calcite-type InBO$_3$ by HSE06 hybrid DFT → calculated band gap 4.79 eV; vs experiment: band gap 5.4 eV (powder)
SrGa$_2$ThO$_6$ in R3, No. 146 by HSE06 hybrid DFT → calculated band gap 5.33 eV
LiCu$_2$VSe$_4$ in P$\bar{4}$2m, No. 111 by HSE06 hybrid DFT → calculated band gap 1.61 eV
hexagonal MoTe$_2$ by HSE06 hybrid DFT → calculated band gap 1.07 eV; vs experiment: band gap 1.0 eV (single crystal, resistivity versus temperature)
LiBa$_2$CuP$_2$ in Pnma, No. 62 by r2SCAN meta-GGA → calculated band gap 0.47 eV
SrNbO3F in Cmc21 by HSE06 hybrid DFT → calculated band gap 4.87 eV
BaTeO$_3$ in R3m, No. 160 by HSE06 hybrid DFT → calculated band gap 2.58 eV; vs experiment: BaTeO3 (P21/m): optical gap 3.8 eV (from a Tauc plot for direct transitions, at an unstated temperature, by diffuse reflectance, on a powder)
LiNi$_2$FeO$_6$ in R3, No. 146 by r²SCAN+U → calculated band gap 1.17 eV
SrCuI$_3$ in I$\bar{4}$m2, No. 119 by HSE06 hybrid DFT → calculated band gap 2.30 eV
grumiplucite (Bi2HgS4) in C2/m by HSE06 hybrid DFT → calculated band gap 1.76 eV; vs experiment: band gap 1.41 eV (powder, diffuse reflectance)
Rb$_2$CuSb in Cmcm, No. 63 by HSE06 hybrid DFT → calculated band gap 1.69 eV
NaLaO2 in I41/amd by HSE06 hybrid DFT → calculated band gap 4.63 eV
Li$_2$SbAsTe$_4$ in Cm, No. 8 by HSE06 hybrid DFT → calculated band gap 0.98 eV
BiAlWO$_6$ in P3, No. 143 by r²SCAN+D4 → calculated band gap 2.46 eV
CaAuH in P4/nmm by HSE06 hybrid DFT → calculated band gap 0.60 eV
Hg$_2$SnCl$_6$ in C2/m, No. 12, start: r²SCAN by GW (G0W0@r²SCAN) → calculated band gap 3.28 eV
Be$_3$PdS$_4$ in P4$_2$/mmc, No. 131 by HSE06 hybrid DFT → calculated band gap 2.79 eV
Ba$_2$LaTaO$_6$ in C2/m, No. 12 by HSE06 hybrid DFT → calculated band gap 5.12 eV
Ti4NbC4N in R-3m by r2SCAN meta-GGA → calculated band gap 0.00 eV
Tl2BiF5 in Amm2 by HSE06 hybrid DFT → calculated band gap 3.70 eV
K2Pt3Te4 in Fmmm by HSE06 hybrid DFT → calculated band gap 1.12 eV
Cs$_3$Nb(O$_2$)$_4$ in I$\bar{4}$2m, No. 121 by HSE06 hybrid DFT → calculated band gap 4.67 eV
InAs by HSE06 with spin-orbit coupling → calculated band gap 0.30 eV; vs experiment: band gap 0.35 eV (298 K)
alpha-BeI2 in Ibam by r²SCAN+rVV10 → calculated band gap 4.21 eV
CsPbIBr$_2$ in Imma, No. 74 by HSE06+D3 → calculated band gap 2.44 eV
LaPS$_4$ in Pnnm, No. 58 by DD-r²SCANH with spin-orbit coupling → calculated band gap 3.47 eV
Cs2PdI6 in #139 by HSE06 hybrid DFT → calculated band gap 0.98 eV
MoP$_2$H in R$\bar{3}$m, No. 166 by HSE06 hybrid DFT → calculated band gap 1.07 eV
Sr$_2$PbO$_3$ in C2, No. 5 by r2SCAN meta-GGA → calculated band gap 2.39 eV
Ac$_2$AsO$_4$(N$_3$) in P$\bar{1}$, No. 2 by r²SCAN+rVV10 → calculated band gap 4.10 eV
LuAlWO$_6$ in P312, No. 149 by r²SCAN+rVV10 → calculated band gap 3.39 eV
SbPO$_4$ in P2$_1$/m, No. 11, start: r²SCAN by GW (G0W0@r²SCAN) → calculated band gap 6.66 eV